Computed values

Compound, Symmetry, Case, Theory, Remark, Calculated bandgap [eV], experiment
NaSb, "P21/c, #14", -, HSE06@PBE, -, 0.79, "band gap 0.8 eV (monoclinic, approximate)"
Ga2NP, R3m, "(11-20) surface, 3.6 Å film", DFT-PBE, -, 2.26, -
InK6As3, "P21/m, #11", -, DFT-PBE, -, 0.29, -
TiHfGeSi3, -, "(100) thin film, thickness: approx. 9 Å, indexing: ordered cell", DFT-PBE, -, 0.00, -
MoWO6, "Pm, #6", -, HSE06@PBE, -, 2.96, -
CaMg2Sb2, -, "(0001) film, about 8 Å thick, with Zn for the outermost Mg", HSE06@PBE, -, 0.90, -
orthorhombic Ag2SO4, Fddd, -, DFT (LDA), -, 1.17, "band gap 3.86 eV (orthorhombic, powder, 300 K, UV-vis-NIR diffuse reflectance)"
CoNiGe2, Pmn21, "(100) surface, 3.4 Å film", DFT-PBE, -, 0.00, -
AlIn2Sb3, "I-4m2, #119", "(100) face, d_slab = 6.9 Å", PBEsol+D3(BJ), doubtful: the gap is so narrow that the bands may be crossed or inverted, 0.02, -
CsCNS, "Pnma, #62", -, DFT (LDA), -, 4.15, -
molybdenum tetraboride, "Immm, #71", "(110) face, d_slab = 12.6 Å", DFT-r2SCAN, -, 0.00, -
Sn2CdBeP4, "I-4, #82", -, DFT-PBE, -, 0.72, -
SnKAs, "P63mc, #186", "(10-10) face, d_slab = 7.1 Å", HSEsol, -, 0.74, "bulk SnKAs (P63mc): optical gap 0.65 eV (from a Tauc plot for an indirect gap, at an unstated temperature, by diffuse reflectance)"
SnSi5, "P3m1, #156", "(11-20) face, H-terminated 6.0 Å slab", DFT-r2SCAN, -, 1.70, -
AlGaAsSb, "R3m, #160", "(11-20) face, d_slab = 8.4 Å", DFT-PBEsol, -, 0.78, -
Sr4PtAu3As4, P63/mmc, -, DFT-PBE, -, 0.00, -
AlGaIn2N4, "P3m1, #156", "(11-20) face, d_slab = 5.1 Å", DFT-PBE, -, 0.59, -
TlNi2S2, "I4/mmm, #139", -, DFT-r2SCAN, -, 0.00, "band gap 0 eV (ThCr2Si2-type tetragonal, metallic, no gap)"
HfZrS4, C2/m, "sheet, 2 layers", PBE0@PBE, -, 2.65, -
SnCuAg2, "Pmmn, #59", "(100) face, d_slab = 7.1 Å", DFT-PBE, -, 0.00, -
In2Sc3N5, -, "(100) thin film, parent-cubic {211} orientation, with a thickness of about 9 Å", DFT-PBEsol, doubtful: the gap is so narrow that the bands may be crossed or inverted, 0.13, -
Al2GaSb2As, "Imm2, #44", "(100) face, d_slab = 6.4 Å", HSE06@PBE, -, 0.77, -
GaInAsSb, "P3m1, #156", "(11-20) face, d_slab = 4.4 Å", DFT-PBE, -, 1.47, -
GaInPAs, "R3m, #160", -, DFT-r2SCAN, doubtful: so small a gap may close between the k-points, 0.10, -
Hg2GeSe4, "C2, #5", -, DFT-r2SCAN, -, 0.79, "Hg2GeSe4 (I-4): band gap 1.17 eV (powder, UV-vis diffuse reflectance)"
TlBS3, "P21/c, #14", "(010) face, d_slab = 11.8 Å", DFT (LDA), -, 1.75, -
In3ScN4, "Pm-3m, #221", -, DFT-HSE06, "doubtful: the step to a band edge, which was taken from another method's bands, may not hold here", 0.95, -
FeTeSe, "Pmn21, #31", -, rSCAN, -, 0.54, -
Tl2O, R-3m, "sheet, 2 layers", r2SCAN+D4, -, 1.15, -
BaSr2O3, P-3m1, "(10-10) surface, 6.4 Å film", HSE06@PBE, -, 1.50, -
tantalum(V) oxide, "Cmmm, #65", "(100) face, d_slab = 5.8 Å", HSE06@PBE, -, 4.14, bulk Ta2O5 (phase not stated): band gap 4.0 eV (approximate)
K4CdP2, R-3m, -, B3PW91, -, 1.96, -